Computed values

V5W4S (Cmcm) by r2SCAN → density 11.90 g/cc, energy relative to competing phases 59 meV per atom, atomisation energy per atom 6.09 eV/atom, DOS at E_F 0.69 per eV per atom
Mg11Zn4TiS16 (Fmm2), (100) surface by r2SCAN → surface formation energy 0.48 J/m²
YAl₃C₃ (P6₃/mmc) by r2SCAN → magnetic moment 0.00 μ_B/atom
Zr₃Sn₂C₂ (R-3m) by r2SCAN → rigidity modulus 83.8 GPa, modulus of elasticity 208 GPa
Zr₆Ni₇Sn₆ (C222) by r2SCAN → bulk modulus B_0 136 GPa
Nb3Ir4Ga (I4/mmm) by BEEF-vdW → E_f -0.44 eV/atom
cinnabar mercury(II) telluride, (10-10) surface by r²SCAN+rVV10 → VBM depth below vacuum 5.09 eV; vs lab value: HgTe (F-43m): ionisation energy 5.5 eV (photoelectric threshold)
TlFe(CO3)(SeO3) (P31c) by r²SCAN+U+rVV10 → E_f -1.29 eV/atom
CoNiBeSi (F-43m) by r2SCAN → maximum on-site magnetic moment 0.98 μB, spontaneous magnetization 0.37 T, absolute DOS spin polarization at E_F 44 %, min(E_non-FM) − E_FM 67 meV per magnetic atom
GdCu₈Mg₃AlSi₃Te₄Se₁₂ (Pm) by r2SCAN → density 5.08 g/cc, energy relative to competing phases 109 meV per atom, atomisation energy per atom 3.65 eV/atom
Sr₃Ga₂O₅Cl₂ (I4/mmm) by HSE06 → V/N 15.6 Å^3/atom; vs lab value: Sr3Ga2O5Cl2 (P21): volume 18.25 Å³/atom (diffraction)
AuScO2 (R-3m) by the study of doping limits (r²SCAN, against HSE06's band edges) → p-type doping limit above the VBM -1.38 eV, n-type doping limit below the conduction band minimum 1.95 eV
Al₆AsP₅ (C2) by r²SCAN+rVV10 → E_f -0.71 eV/atom
chalcopyrite silver aluminium diselenide, (211) surface by r2SCAN → surface formation energy 0.54 J/m²
Al3SbI6 (P21) by r²SCAN+rVV10 → bulk modulus B_0 12 GPa
potassium metaaluminate (Pna2₁) by r2SCAN → rigidity modulus 36 GPa, modulus of elasticity 93 GPa